First-principles data

1. AgCu2AsTe4 in I-42m, No. 121: r2SCAN formation energy -0.05 eV/atom
2. Cs2RhF5 in P4/mmm, No. 123: PBEsol shear modulus (Hill average) 13.12 GPa, Young's modulus (Hill average) 33.44 GPa, elastic constant C11 34.13 GPa, elastic constant C12 9.56 GPa, elastic constant C13 15.50 GPa, elastic constant C33 101.8 GPa
3. BaCoNiP2 in I-4m2, No. 119: HSE06 density of states within about 0.2 eV of the Fermi level 0.356 states/eV per atom, spin polarisation near the Fermi level 30.77 %, shear modulus (Hill average) 51.71 GPa, Young's modulus (Hill average) 127.5 GPa, elastic constant C11 178.7 GPa, elastic constant C12 11.72 GPa
4. RbAgF2 in R-3m, No. 166: HSE06 theoretical smallest direct gap 5.295 eV
5. Y2LuF3Br6 in C2/m, No. 12: M06-SX theoretical band gap 5.26 eV
6. CuSiO3 in Pmma: B1WC (remark: not the ground state) theoretical band gap 2.89 eV [experiment: CuSiO3 (dehydrated dioptase, R-3): band gap = 3.52 eV (powder, 300 K, UV-VIS reflectance)]
7. hexagonal divanadium nitride: LDA density of states within about 0.4 eV of the Fermi level 0.625 states/eV per atom
8. CsKHgO2 in I4mm, No. 107: AM05 (remark: doubtful) hole mass (harmonic mean over directions) 1.676 m_e
9. LaRuP in P4/nmm, No. 129: MACE-MPA-0 (machine-learned potential) (remark: doubtful: it relaxed to a cell whose proportions differ from the given one's by over 8%) volume 21.6 Å³/atom
10. TaRu2 in P63/mmc: r2SCAN formation energy -0.20 eV/atom
11. Ga2B2AsBi3 in C2, No. 5: PBEsol longitudinal speed of sound in a polycrystal 3.924 km/s, transverse speed of sound in a polycrystal 2.294 km/s, elastic Debye temperature 265.5 K
12. Sr5Mg in P-62m, No. 189, lattice parameters set to Ca5Mg values: HSE06 (remark: doubtful: the average over energy may be far from the value at the Fermi level itself, and can even change the other way) density of states within about 0.2 eV of the Fermi level 0.756 states/eV per atom